Computed values

| crystal | space group | system | theory | remark | result | measured |
|---|---|---|---|---|---|---|
| Ta8Co | I4/mmm | (110) surface, 20.3 Å film | PBEsol | - | calculated bandgap energy 0.0 eV | - |
| MoP2 | Cmc2_1 | Ce replacing Mo (CeMo), substituted fraction x = 1/12 | r2SCAN | - | cell length a 3.229 Å; b-axis lattice constant 11.31 Å; unit-cell parameter c 5.036 Å; avg. dopant–NN distance (7 neighbors) 2.699 Å; volumetric strain based on volume per atom 3.846 % | - |
| ZrV2B2 | I4/mmm | (100) surface, 10.2 Å film | LDA | doubtful: it includes the strain energy of another functional's geometry | surface energy γ 3.5 J m-2 | - |
| MnNiSe2(10-10) slab | P-3m1 | 12.6-Å-thick slab | LDA | doubtful | E_vac − E_F 5.3 eV | - |
| IrSb2(0 0 1) slab | P2_1/c | 9.1-Å-thick slab | r2SCAN | - | E_vac − E_F 4.7 eV | - |
| Mg2Rh2Sr(1 0 0) slab | P4/mbm | 11.6-Å-thick slab | HSE06 | - | DOS within ~0.2 eV of E_F 0.356 states/eV per atom | - |
| Ag2Au2In | R3m | neutral Ag monovacancy (VAg) (next to 9 Ag and 3 In), 35-atom simulation cell | r2SCAN+D3(BJ)-ATM | doubtful | DOS within ~0.4 eV of E_F 0.313 states/eV per atom | - |
| GdSi(0 1 0) slab | Pnma | 3.8-Å-thick slab | HISS | doubtful: it includes the strain energy of another functional's geometry | surface energy γ 1.3 J m-2 | - |
| Ir9NiV2 | P4/mmm | neutral Ni monovacancy (v(Ni)), 48-atom simulation cell | PBEsol | - | DOS within ~0.4 eV of E_F 0.883 states/eV per atom | - |
| Ca4YSe5 | I4/m | - | vdW-DF-C09 | - | DOS within ~0.4 eV of E_F 0.251 states/eV per atom | - |
| Au4AgSn | - | (010) film, about 13 Å thick (on the ordered crystal's own axes), with Co for the outermost Au | PBEsol | - | total magnetic moment per atom 0.3 μB per atom | - |
| CaMgO8Sc4 | R3m | - | r2SCAN | - | cell length a 6.263 Å; unit-cell parameter c 15.54 Å | - |
| AuCuZr | P-6m2 | - | PBEsol | - | elastic modulus C13 103.8 GPa; elastic modulus C33 186.3 GPa; elastic modulus C44 49.02 GPa; ν_H 0.340; longitudinal sound velocity v_l (polycrystalline) 4.356 km/s; polycrystalline transverse sound velocity 2.148 km/s | - |
| Sb6S3Se2Te4 | Cm | sheet, 1 layer | rVV10 | doubtful | ionisation energy 5.3 eV | - |
| S9TaTeW4 | R3m | neutral F in an interstitial position (F(i)), relative to the pure elements, supercell of 45 atoms | rVV10 | doubtful: the cells may differ in a second way, such as a distortion that only some of them made, so their differences needn't come from the stated change | defect formation energy -0.9 eV | - |
| CaPd4In2 | I4/mcm | (100) surface, 7.9 Å film | PET-OMat-S (machine-learned potential) | - | surface energy γ 1.0 J m-2 | - |
| CaFeGe2O6 | C2/c | - | HSE06 | - | largest on-site spin moment 3.690 μB | ordered moment = 4.4 μB (for Fe, 4 K, neutron powder diffraction) |
| V4SbSe8 | F-43m | (001) surface, 10.2 Å film | r2SCAN | - | total magnetic moment per atom 0.6 μB per atom | - |
| ordered W0.5Mo0.5(1 1 1) slab | Fd-3m | 10.9-Å-thick slab | r2SCAN | - | surface energy γ 3.6 J m-2 | - |
| 4Hb-TaSe2 | P63/mmc | Au substituting for Ta (site 2 of 2), 1 in 12 | r2SCAN+D3(BJ) | - | cell length a 3.487 Å; unit-cell parameter c 25.19 Å; avg. dopant–NN distance (6 neighbors) 2.755 Å; volumetric strain based on volume per atom 1.273 % | - |
| Cl2PRh | P3m1 | ultrathin sheet, thickness of 3 layers | HSE06+D3 | doubtful | electron affinity 6.1 eV | - |
| IrNi(10-10) slab | R-3m | 5.3-Å-thick slab | vdW-DF | - | DOS within ~0.2 eV of E_F 1.747 states/eV per atom; near-E_F spin polarization -13.71 %; largest on-site spin moment 0.564 μB | - |
| FeO6Ta2(0 1 0) slab | C2/m | 3.8-Å-thick slab | HSE06 | - | calculated bandgap energy 2.4 eV | - |
| AsBaPRu2 | I4mm | - | r2SCAN | - | cell length a 4.089 Å; unit-cell parameter c 12.37 Å | - |
| BiTe2 | C2/m | ultrathin sheet, thickness of 3 layers | r2SCAN+D3(BJ) | - | electron affinity 3.9 eV | - |
| HfO2 | P42/nmc | (100) surface, 8.9 Å film | PBE0@PBE | doubtful: the cell's symmetry or starting geometry may have kept it from a lower structure | calculated bandgap energy 5.6 eV | bulk HfO2 (monoclinic, P21/c): band gap = 6.0 eV (approximate) |
| CuMo(1 1 0) slab | P4/mmm | 3.6-Å-thick slab | HSE06 | doubtful: it includes the strain energy of another functional's geometry | surface energy γ 1.9 J m-2 | - |
| Cu3NaS2Se2Zr | Cmm2 | - | mBJ | - | reciprocal of the direction-averaged inverse hole effective mass 1.143 m0 | - |
| Al3Pt2Y | P-3m1 | neutral Pt monovacancy (VPt), 54-atom simulation cell | r2SCAN | - | average displacement of first-nearest-neighbor atoms away from the defect site -0.040 Å; maximum host-atom displacement 0.043 Å | - |
| CuNiZr4 | I422 | - | LDA | - | mean atomic volume 17 Å^3/atom | - |
| Hg2SeTe | Fdd2 | - | PBEsol | - | mean atomic volume 32 Å^3/atom | - |
| PtSSe | C2/m | - | r2SCAN+D3(BJ) | - | calculated largest eigenvalue gap in the neighborhood of the Fermi level 0.330 eV; calculated HOMO-LUMO gap 0.330 eV | - |